Experiment gives TiO2 (Pbcn) a band gap of 3.18 eV (powder, nanostructure, valence-loss EELS and UV-VIS diffuse reflectance). GW (G₀W₀@PBE) gives TiO2-II in Pbcn a calculated band gap E_g of 4.0 eV.
PBE0@PBE predicts that Si2GeO6 in C222 has a calculated band gap E_g of 7.4 eV.
PBE predicts that In2GaP3 in I-4m2 has a calculated band gap E_g of 0.6 eV.
GLLB-SC gives a 2D sheet of Pb3GeSSe2Te (+1.5% uniaxial strain along a shortest lattice vector, other dimensions held) a calculated band gap E_g of 1.9 eV.
HSE06 predicts that a 2D sheet of HgGeTe2 (+2.4% biaxial strain in its plane) has a calculated band gap E_g of 0.6 eV.
PBEsol predicts that Na9Ga4 in Cmcm (-4.5% biaxial strain in the (001) plane) has a calculated band gap E_g of 0.0 eV.
HSE06 gives SiGeC2 in P-6m2 (-2.25% biaxial strain in the (10-10) plane) a calculated band gap E_g of 2.0 eV.
Experiment gives unstrained ZnTe (F-43m) a band gap of 2.26 eV. GW (G₀W₀@PBE) predicts that ZnTe in F-43m (+1% biaxial strain in the (111) plane) has a calculated band gap E_g of 1.8 eV.
In the lab, GeO2 (P42/mnm) shows a band gap of 4.68 eV (rutile, 10 K, optical absorption). HSE06@PBE predicts that rutile GeO2 in P42/mnm has a calculated band gap E_g of 3.5 eV.
revPBE gives HfSi3C4 in P3m1 a calculated band gap E_g of 0.9 eV.
r2SCAN gives Sr2SnPbO6 in P4/mmm (remark: doubtful: so small a gap may close between the k-points) a calculated band gap E_g of 0.1 eV.
PBE0@PBE predicts that AsF5 in I4/m (-1.6% biaxial strain in the (001) plane) has a calculated band gap E_g of 6.8 eV.
HSE06@PBE predicts that CdPtH6 in R-3 has a calculated band gap E_g of 1.7 eV.
MS2 predicts that CdGeO2 in P4mm has a calculated band gap E_g of 0.6 eV.
HSE06@PBE predicts that Ga4TeSeS2 in P3m1 (+0.8% biaxial strain in the (0001) plane) has a calculated band gap E_g of 1.0 eV.
WC gives Fe3CoB4 in Pm a calculated band gap E_g of 0.0 eV.
PBE gives ScTiCN in R3m a calculated band gap E_g of 0.0 eV.
LDA gives cubic PbTiO3 in Pm-3m (started as Pmmm) a calculated band gap E_g of 1.6 eV.
PW91+SOC predicts that SnSi3C2Ge2 in Pmm2 (+2.4% biaxial strain in the (001) plane) has a calculated band gap E_g of 0.0 eV.
LDA gives Ge3N4 in I-43d a calculated band gap E_g of 2.0 eV.
vdW-DF2 gives Y2TaNbO8 in P2 a calculated band gap E_g of 3.5 eV.
PBE predicts that BaZnF2Cl2 in R-3m has a calculated band gap E_g of 2.9 eV.
When unstrained SiC (4H, P63mc) is measured, the band gap is 3.26 eV (below 5 K). PBE predicts that SiC in P3m1 (+1.5% biaxial strain in the (0001) plane, other dimensions held) has a calculated band gap E_g of 1.7 eV.
LDA predicts that In4Se3S in P3m1 has a calculated band gap E_g of 0.2 eV.